compound	space group	system	theory	remark	result	experiment
rhombohedral SnSi$_{37}$	R3, rhombohedral	-	r2SCAN	-	volume per atom 20.5 Å^3/atom	-
c-GaN with 10^17.8 cm⁻³ of Mg incorporated during growth at 1300 °C and anion share 1	-	-	HSE (33% exact exchange)	-	acceptor ionisation energy 0.351 eV	-
PoO2	Fm-3m	-	r2SCAN	-	volume per atom 13.5 Å^3/atom	volume = 15.33 Å³/atom (diffraction)
monoclinic CuXeI	P2$_{1}$/c, monoclinic	-	r2SCAN+D4	-	volume per atom 37.1 Å^3/atom	-
monoclinic TlBiO$_{2}$(NO$_{3}$)$_{2}$	P2/c, monoclinic	-	r2SCAN+rVV10	-	calculated density 6.63 g/cm3; ΔE vs. competing phases 22 meV/atom; atomisation energy per atom 3.76 eV atom⁻¹	-
PbNiO3	R3c	-	r2SCAN+U	-	calculated density 8.81 g/cm3; ΔE vs. competing phases -19 meV/atom	-
trigonal Zr$_{2}$N$_{2}$ClF	P$\bar{3}$m1, trigonal	-	HSE06+D3	-	net spin moment 0.00 Bohr magnetons per atom	-
tetragonal YIr$_{2}$Si$_{2}$	I4/mmm, tetragonal	-	r2SCAN	-	volume per atom 16.4 Å^3/atom	YIr2Si2 (P4/nmm): volume = 16.12 Å³/atom (293 K, diffraction)
orthorhombic AgCdSb$_{2}$O$_{7}$	Imma, orthorhombic	-	r2SCAN	-	heat of formation -1.27 eV atom⁻¹	-
Rh2S3	Pbcn	-	r2SCAN	-	net spin moment 0.00 Bohr magnetons per atom	-
orthorhombic YIrSb	Pnma, orthorhombic	-	r2SCAN	-	heat of formation -1.01 eV atom⁻¹	-
WS$_{2}$:Nb ([Nb] = 10^20.6 cm⁻³, growth temperature 1100 °C, anion share 1)	-	-	HSE06 defect energies with mass action	-	log10 p (cm^-3) 20.60; dopant supersaturation 0.0693 eV	-
Y6TeO12	R-3	-	r2SCAN	-	calculated density 5.49 g/cm3; ΔE vs. competing phases -42 meV/atom; atomisation energy per atom 6.62 eV atom⁻¹	-
Ba(OH)Br	Pnma	-	r2SCAN	-	volume per atom 21.9 Å^3/atom	-
orthorhombic ScCuSn	Pnma, orthorhombic	-	PBEsol	-	net spin moment 0.00 Bohr magnetons per atom	-
rhombohedral Ca$_{3}$Mg$_{2}$Sb$_{2}$Te$_{2}$	R$\bar{3}$m, rhombohedral	-	r2SCAN	-	volume per atom 30.3 Å^3/atom	-
hexagonal PtGa	P6$_{3}$/mmc, hexagonal	(11$\bar{2}$0) facet	r2SCAN	-	work function φ 4.57 eV	-
H|Ge1Si1|F at +0.5% strain with 5×10¹² electrons per cm²	-	-	VASP (PBE, rigid bands)	-	Stark shift of E$_{g}$ 19 meV	-
hexagonal ReSiB$_{2}$P$_{3}$	P6$_{3}$mc, hexagonal	(10$\bar{1}$3) facet	r2SCAN	may be polar	surface energy σ 2.23 J/m^2	-
monoclinic Hf$_{2}$Se	C2/m, monoclinic	-	r2SCAN+rVV10	-	heat of formation -0.81 eV atom⁻¹	-
monoclinic Na$_{3}$Dy$_{5}$Cl$_{18}$	Pm, monoclinic	-	r2SCAN	-	volume per atom 23.1 Å^3/atom	-
cubic LuAc$_{2}$Mg	Fm$\bar{3}$m, cubic	-	r2SCAN	-	calculated density 7.59 g/cm3; atomisation energy per atom 3.25 eV atom⁻¹; DOS at E$_{F}$ 0.905 per eV per atom	-
orthorhombic CaMg$_{2}$Al$_{20}$	Cmcm, orthorhombic	-	r2SCAN	-	volume per atom 17.4 Å^3/atom	-
tetragonal SrBe$_{2}$N$_{2}$	I4/mcm, tetragonal	(0 0 1) facet	r2SCAN+rVV10	-	ionization potential 1.29 eV	-